Simulation summary

According to PBEsol, ordered Cd0.5Zn0.5SiO3 in R3 (remark: doubtful) has a hole mass (harmonic mean over directions) of 2.078 m_e.
According to r²SCAN, Ba2 Nb1 O6 Sc1 in P4/mmm (-0.8% biaxial strain in the (001) plane) has a volume of 13.9 Å³ per atom.
At the vdW-DF-cx level, Be5 Hf1 in P6/mmm shows a formation energy of -0.24 eV per atom.
At the PBEsol level, a 2D sheet of Bi2 Ga1 Sb1 Te6 (on the lattice of Bi2InSbTe6) shows an ionization potential of 5.08 eV.
At the PET-OMAD-S (machine-learned potential) level, ordered Mg0.5Zn0.5WO4 in P2 (+0.5% uniaxial strain along [001]) shows an energy relative to the unstrained cell of 0.180 meV/atom and a uniaxial stress, positive in tension of 1.025 GPa.
At the SevenNet-l3i5 (machine-learned potential) level, ordered MgZr0.5Hf0.5O3 in P4/mmm shows a lowest optical phonon at the zone centre (negative if imaginary) of -287.7 cm⁻¹.
At the GFN1-xTB (tight binding) level, fluorite-type CoSi2 in Fm-3m (-0.75% biaxial strain in the (110) plane) shows a lowest optical phonon at the zone centre (negative if imaginary) of 308.0 cm⁻¹.
According to r²SCAN, MnPtCoPd in P4mm (remark: not the ground state) has a net magnetic moment of 1.71 μB per atom.
Experimentally, unstrained ZnS (β, F-43m) has a band gap of 3.66 eV. According to HSE06@PBE, zinc-blende ZnS in F-43m (+1% uniaxial strain along [110], other dimensions held) has a computed band gap of 3.08 eV.
In experiments on SiO2 (phase not stated), the static permittivity is 3.9. At the PBEsol level, moganite (SiO2) shows a static dielectric constant of 4.5.
According to PBE, O2 Ru1 S2 Sr2 in Imm2 (+1.5% uniaxial strain along [001]) has a volume of 18.7 Å³ per atom.
At the PBE level, ordered In0.6Ga0.4N in R3m shows a lattice constant a of 3.429 Å, a lattice constant c of 42.24 Å, a density of 6.417 g/cm³ and a mean distance to the nearest neighbour of 2.048 Å.
At the MACE-MPA-0 (machine-learned potential) level, Al1 Bi1 O3 in P4mm shows a formation energy of -2.25 eV per atom.
According to PBE, Co2 Fe3 Ti1 in Cmmm (remark: doubtful) has a volume of 12.0 Å³ per atom.
According to MS2, N2 Nb1 V1 in P3m1 has a computed band gap of 0.00 eV.
At the LDA level, Cd4 S6 Si1 in Cc (remark: doubtful: it includes the strain energy of another functional's geometry) shows a formation energy of -0.71 eV per atom.
At the r²SCAN level, Ba1 Na1 O4 V1 in P3m1 shows a net magnetic moment of 0.00 μB per atom.
According to PBE, KTaO3 in Pm-3m (-2% biaxial strain in the (001) plane) (remark: doubtful) has a hole mass (harmonic mean over directions) of 1.482 m_e.
According to LDA, Ag1 Cl2 Na1 in P-3m1 has a mean electron effective mass of 0.37 electron masses.
Experiment gives MgAg (Pm-3m) a volume of 17.64 Å³/atom (diffraction). At the LDA level, B2 MgAg in Pm-3m shows a volume of 16.9 Å³ per atom.
According to HSE06, ordered CdS0.2Se0.4Te0.4 in R3m has a computed smallest direct gap of 0.892 eV.
At the PBEsol level, Nb3 Zr1 in P2/m shows a volume of 18.5 Å³ per atom.
According to HSEsol, Ga2 In1 O6 Sc1 in P3m1 (at 2 GPa) has a computed band gap of 3.63 eV.
At the PBE+D3(BJ) level, Mg1 O6 Sn5 in P4mm (at 4 GPa) shows a volume of 15.7 Å³ per atom.
At the PBEsol level, Cd1 Sb2 Sn1 in P3m1 (+2% uniaxial strain along [0001]) shows a mean transverse strain of -0.514 %.
According to PBEsol, Fe1 Ni4 Pd2 Pt1 in Pmm2 (-0.5% biaxial strain in the (010) plane) has a computed band gap of 0.00 eV.
According to LDA, In1 P1 S2 Te2 in C2 (-3% biaxial strain in the (001) plane) has a computed smallest direct gap of 0.298 eV.
According to rev-vdW-DF2, Co1 I2 in P-3m1 (at 2 GPa) has a net magnetic moment of 0.33 μB per atom.
At the r²SCAN level, Cu2 In1 O4 Sc1 in C2/m shows a computed band gap of 1.52 eV.
At the PBEsol level, Ba3 Nb2 O9 Sn1 in P4/mmm shows a formation energy of -2.78 eV per atom.
According to PW91, B2 C1 Pd2 Y1 in I4/mmm has a density of states within about 0.2 eV of the Fermi level of 0.454 states/eV per atom.
At the PET-MAD-S 1.6 (machine-learned potential) level, B2 W0.5Mo0.5 (+1.5% biaxial strain in the (001) plane, other dimensions held) shows a lowest optical phonon at the zone centre (negative if imaginary) of 168.7 cm⁻¹.